| formula | space group | functional | formation energy from the elements [eV/atom] | experiment |
|---|---|---|---|---|
| Sc5Sb3 | P63/mcm | r²SCAN | -0.96 | Sc5Sb3 (Pnma): formation enthalpy -0.9888 eV/atom (powder, 298 K, high-temperature direct synthesis calorimetry) |
| MnWO4 | P2/c | r²SCAN+rVV10 | -2.34 | formation enthalpy -1305 kJ/mol (monoclinic, 298 K) |
| Hf2NbTc3 | P4/mmm, #123 | r²SCAN+rVV10 | -0.50 | - |
| Ag2Si | Fm-3m, #225 | r²SCAN | 0.28 | - |
| C-type Lu2O3 | - | HSE | -3.68 | formation enthalpy -1878 kJ/mol, or -3.893 eV/atom (powder, 298 K, combustion calorimetry) |
| pyrochlore Gd2Ru2O7 | - | r²SCAN | -2.40 | - |
| TmTaB4 | Pbam, #55 | r²SCAN | -0.72 | - |
| Cu2SnTe2S | Imm2, #44 | r²SCAN | -0.23 | - |
| MnAlSnO5 | Pnnm, #58 | r²SCAN+U | -2.26 | - |
| Sc2AsTe | R-3m, #166 | r²SCAN | -1.51 | - |
| CdZnSeS | R3m, #160 | r²SCAN | -0.79 | - |
| NaGdCu6O8 | Pm-3, #200 | r²SCAN+U | -1.35 | - |
| GeSbSe | C2/m | rev-vdW-DF2 | -0.06 | - |
| RbIF4 | I4/mcm, #140 | r²SCAN+rVV10 | -2.09 | - |
| Cs(H2SeO3)(HSeO3) | P1, #1 | r²SCAN+rVV10 | -1.15 | - |
| alpha-PbBiVO5 | - | HSE | -1.80 | - |
| K3SbS3 | P213, #198 | r²SCAN+rVV10 | -1.17 | - |
| A15 Nb3Ge | Pm-3n, #223 | r²SCAN | -0.33 | - |
| ordered Mg0.6Hg0.4Se | I-4m2, #119 | r²SCAN+rVV10 | -0.95 | - |
| Hg2GeSiAs4 | I-4, #82 | GGA-PBEsol | 0.01 | - |
| Mg6Rh5Au | Cmmm, #65 | r²SCAN | -0.52 | - |
| Ag3VO4 | C2/c, #15 | r²SCAN | -1.27 | - |
| Na2Sr3Pd | Cmmm | r²SCAN | -0.22 | - |
| YNiAg | Cmcm, #63 | r²SCAN | -0.34 | - |